| Formula | Case | Method | Result | measured |
|---|---|---|---|---|
| cubic perovskite ETO | - | HSEsol | calculated smallest direct band-gap energy E_g,dir 0.54 eV | - |
| orthorhombic lithium indium sulfide | at the r2SCAN geometry | PBE0 | calculated band gap 4.00 eV | band gap = 3.72 eV (orthorhombic wurtzite-type (beta-NaFeO2 type), single crystal, 80 K, optical absorption edge) |